{"compound": "C2 Nb1 Ti1", "space_group": "R-3m, rhombohedral", "method": "DFT (PBEsol)", "ΔEf [eV atom⁻¹]": -0.81}
{"compound": "Al3 Pt2", "space_group": "P-3m1, trigonal", "method": "DFT-LDA", "remark": "doubtful: it includes the strain energy of another functional's geometry", "ΔEf [eV atom⁻¹]": -1.01, "lab value": "formation enthalpy = -475 kJ/mol (quoted from the de Boer and Pretorius compilations)"}
{"compound": "Ni1 Si2 Ti1", "space_group": "Pmn21, orthorhombic", "method": "vdW-DF2", "remark": "doubtful: it includes the strain energy of another functional's geometry", "ΔEf [eV atom⁻¹]": -0.22}
{"compound": "In6 S1 Se2 Te3", "space_group": "Cm, monoclinic", "method": "DFT-LDA", "remark": "doubtful: it includes the strain energy of another functional's geometry", "ΔEf [eV atom⁻¹]": -0.37}
{"compound": "SnGe5Si10", "space_group": "P1", "method": "DFT (PBE)", "ΔEf [eV atom⁻¹]": 0.05}
{"compound": "yttrium orthotantalate", "space_group": "I-4m2, tetragonal", "method": "SevenNet-l3i5 (machine-learned potential)", "ΔEf [eV atom⁻¹]": -3.19, "lab value": "YTaO4 (M' monoclinic, P2/c): formation enthalpy = -2067 kJ/mol (powder, 298 K, oxide melt solution calorimetry with literature oxide enthalpies)"}
{"compound": "Cr1 Si4 W1", "space_group": "C2/m, monoclinic", "method": "DFT (r2SCAN)", "ΔEf [eV atom⁻¹]": -0.26}
{"compound": "cubic mercuric telluride", "space_group": "F-43m, cubic", "method": "MS2", "remark": "doubtful: it includes the strain energy of another functional's geometry", "ΔEf [eV atom⁻¹]": -0.16, "lab value": "formation enthalpy = -33.89 kJ/mol, or -0.1756 eV/atom"}
{"compound": "rocksalt titanium monocarbide", "method": "vdW-DF2", "remark": "doubtful: it includes the strain energy of another functional's geometry", "ΔEf [eV atom⁻¹]": -0.94, "lab value": "formation enthalpy = -43.9 kcal/mol (B1, 298 K)"}
{"compound": "ordered Sn0.25Si0.75", "space_group": "P2/m, monoclinic", "method": "DFT (r2SCAN)", "ΔEf [eV atom⁻¹]": 0.12}
{"compound": "Ni3Sn2S2", "space_group": "R-3m", "method": "RPBE", "ΔEf [eV atom⁻¹]": -0.27}
{"compound": "O1 S1 Sn1", "space_group": "Pna21, orthorhombic", "method": "DFT (r2SCAN)", "remark": "doubtful: it includes the strain energy of another functional's geometry", "ΔEf [eV atom⁻¹]": -0.86}
{"compound": "BaSrNbTiO6", "space_group": "P4/nmm", "method": "MACE-MPA-0 (machine-learned potential)", "ΔEf [eV atom⁻¹]": -3.09}
{"compound": "BiSb3S3Te3", "space_group": "Cm", "system": "sheet, 1 layer", "method": "r2SCAN+D3(BJ)", "ΔEf [eV atom⁻¹]": -0.22}
{"compound": "ordered Ga0.5Al0.5Sb", "space_group": "Cm, monoclinic", "method": "PET-MAD-S 1.6 (machine-learned potential)", "ΔEf [eV atom⁻¹]": -0.25}
{"compound": "Ge1 Mo2 Si5 W1", "space_group": "Cm, monoclinic", "method": "PET-OMAD-S (machine-learned potential)", "ΔEf [eV atom⁻¹]": -0.48}
{"compound": "Hf2 S3 Se5 Sn2", "space_group": "Cm, monoclinic", "method": "r2SCAN+D3(BJ)", "ΔEf [eV atom⁻¹]": -1.08}
{"compound": "Mo1 O8 Sn3", "space_group": "Immm, orthorhombic", "method": "DFT (PBEsol)", "ΔEf [eV atom⁻¹]": -1.76}
{"compound": "δ-GaSe", "space_group": "P63mc", "system": "sheet, 1 layer", "method": "DFT-LDA", "remark": "doubtful: it includes the strain energy of another functional's geometry", "ΔEf [eV atom⁻¹]": -0.54}
{"compound": "Bi2 O6 Sr1", "space_group": "P-31m, trigonal", "method": "PBEsol+D3(BJ)", "ΔEf [eV atom⁻¹]": -1.40}
{"compound": "Hf1 S3 Te1 Zr1", "space_group": "Cm, monoclinic", "method": "PET-MAD-S 1.6 (machine-learned potential)", "remark": "doubtful: it includes the strain energy of another functional's geometry", "ΔEf [eV atom⁻¹]": -1.62}
{"compound": "Mg3Sn", "space_group": "P63/mmc", "method": "DFT (r2SCAN)", "ΔEf [eV atom⁻¹]": -0.11}
{"compound": "Al7InSb7As", "space_group": "Cm", "method": "PET-OMAD-S (machine-learned potential)", "ΔEf [eV atom⁻¹]": -0.14}
{"compound": "Bi2 Sb2 Se5 Te1", "space_group": "Pm, monoclinic", "method": "PBE+D3(BJ)", "ΔEf [eV atom⁻¹]": -0.31}
{"compound": "Se5S4", "space_group": "P1", "method": "PBE+D3(BJ)", "ΔEf [eV atom⁻¹]": -0.01}
{"compound": "Co2 Ni1 Si6", "space_group": "P-3m1, trigonal", "method": "DFT (PBE)", "ΔEf [eV atom⁻¹]": -0.45}
{"compound": "O8 Sn3 V1", "space_group": "Immm, orthorhombic", "method": "LAK", "remark": "doubtful: it includes the strain energy of another functional's geometry", "ΔEf [eV atom⁻¹]": -2.19}
{"compound": "Ca6As2Cl3Br3", "space_group": "P-4m2", "method": "DFT (PBEsol)", "ΔEf [eV atom⁻¹]": -1.98}
{"compound": "HfZrSn2S8", "space_group": "Pm", "method": "optB88-vdW", "remark": "doubtful: it includes the strain energy of another functional's geometry", "ΔEf [eV atom⁻¹]": -1.14}
{"compound": "Sc2 Se1 Te2", "space_group": "R-3m, rhombohedral", "system": "2D slab, 1 layer", "method": "PBE+D3(BJ)", "ΔEf [eV atom⁻¹]": -1.26}
{"compound": "Cd3ZnSe2Te2", "space_group": "Cmm2", "method": "DFT (PBEsol)", "ΔEf [eV atom⁻¹]": -0.47}
{"compound": "Cd6SeS5", "space_group": "Cm", "method": "PET-OMAD-S+D3(BJ) (machine-learned potential)", "ΔEf [eV atom⁻¹]": -0.63}